formula, space group, measured, functional, remark, calculated energy band gap [eV]
Ba₁₈Sr₃₅CaO₅₄, P1, -, HSE06, -, 4.15
CaPbTe₂, P4/mmm, -, HSE06, -, 1.40
Ba₂OTe, P4/nmm, "optical gap = 2.93 eV (for light polarised perpendicular to c, at an unstated temperature, by optical absorption, on a thin flake of a single crystal)", HSE06, -, 2.61
K₃InP₂, Ibam, -, HSE06, -, 1.51
SrMg₅Al₂, Immm, -, r²SCAN, -, 0.00
Ag₂HgSiTe₂S₂, C2, -, DD-RSH-CAM with spin-orbit coupling, -, 1.33
NdThCo₄, Pmmm, -, r²SCAN, 4f levels left out, 0.00
ZnMnS₂, P3m1, -, r2SCAN+rVV10, -, 2.33
Ag2CdGeTeSe3, P1, -, HSE06, -, 1.18
hexagonal Al₄SiC₄, -, "band gap = 2.5 eV (hexagonal wurtzite-type Al4SiC4, phase modulated spectroscopic ellipsometry)", HSE06, -, 1.92
RbLaW2O8, C2/m, -, HSE06, -, 5.28
Ta₂Te, P4/nmm, -, optB86b-vdW, -, 0.00
Ca₇AuV₈O₁₆, C2/m, -, HSE06, -, 1.69
BeCdSi2P4, I-4, -, an optimally tuned hybrid with spin-orbit coupling, -, 2.10
Cs₃ScF₆, P4/mnc, -, DD-r2SCANH with spin-orbit coupling, -, 11.52
PuNbO₄, C2/c, -, HSE06, -, 2.64
La₂WN₃, C2/m, -, HSE06, -, 0.00
AgPbBr₃, Cmcm, -, r2SCAN+rVV10, -, 2.25
Ca₂PtO₄, Cmmm, -, HSE06, -, 3.14
RuAs₃O₇, Cmcm, -, HSE06, -, 0.00
Cd₂MnO₄, Pbam, -, HSE06, -, 2.55
In12PaSb3O28, C2/m, -, HSE06, -, 2.28
SbS, P2₁/c, -, HSE06, -, 1.79
Bi₄SbSi₅O₁₈, Pm, -, HSE06, -, 1.87
RbSbF6, R-3, -, DD-r2SCANH with spin-orbit coupling, -, 11.84
LaMnSbO₆, P312, -, HSE06, -, 4.41
Ca3Mn2O7, Cmc21, "band gap = 1.29 eV (polycrystal, 295 K, diffuse reflectance)", HSE06, -, 2.71
Pb₁₅Zr₁₆TiO₄₈, P1, -, HSE06, -, 1.48
3R-MoS₂, -, -, HSE06, -, 1.43
RaV₄O₈, C2/m, -, r2SCAN+U, -, 0.44
Hg₂₇PS₂₆, F-43m, -, HSEsol, -, 0.00
Pb₄SeCl₆, Cm, -, HSE06, -, 2.85